Computed values

Formula  Space group  Case  Method  Remark  Result  observed
Ca4PS2Cl  I4/mmm  -  r2SCAN  -  incompressibility 53 GPa  -
Mn6FeGaO2  Fm-3m  -  r2SCAN  -  incompressibility 73 GPa  -
Hf3O5  C2/c  -  WC  doubtful: the average over energy may be far from the value at the Fermi level itself, and can even change the other way  N(E) within ~0.4 eV of E_F 0.302 states/eV per atom  -
La2MoO6  I-42m  -  PBEsol+SOC  doubtful  electron effective mass 1.99 m0  -
C5H5BO4  P2_1/c  ε_biax = +2.4% in the (001) plane  r2SCAN+D3(BJ)  -  a 3.699 Å; lattice constant b 14.53 Å; length of lattice vector c 11.05 Å; ρ_calc 1.575 g/cm3; mean nearest-neighbour distance 1.142 Å; distance from boron to the closest atom in its first coordination shell 1.356 Å  C5H5BO4 (P21/c): a = 3.66, b = 14.252, c = 11.447 Å (100 K, on the paper's own axes)
Sr2CaB2Se6  C2/m  -  PBEsol  -  calculated E_g^dir 1.456 eV  -
MgZnSn2As4  Aem2  -  r2SCAN  -  ρ_calc 4.903 g/cm3; mean nearest-neighbour distance 2.509 Å; a 8.432 Å; lattice constant b 8.432 Å; length of lattice vector c 11.94 Å  -
Li2CaPbCl6  R3  -  PBEsol  -  formation energy per atom -1.82 eV atom⁻¹  -
Sc3InGaN5  Imm2  ε_biax = -3% in the (001) plane  HSE06  -  calculated E_g^dir 1.953 eV; E(ε) − E(0) 32.02 meV per atom; mean in-plane stress σ_∥ (positive = tensile) -15.56 GPa  -
Pt5Ag  P4/mmm  -  r2SCAN  -  volume 15.6 Å³ per atom  -
Sr2Ni4Mg3Zn3  P6/mmm  -  HISS  -  calculated VBM–CBM gap 0.00 eV  -
BaC2  C2/m  on the lattice of CaC2  DD-PBE0  -  calculated VBM–CBM gap 2.48 eV  -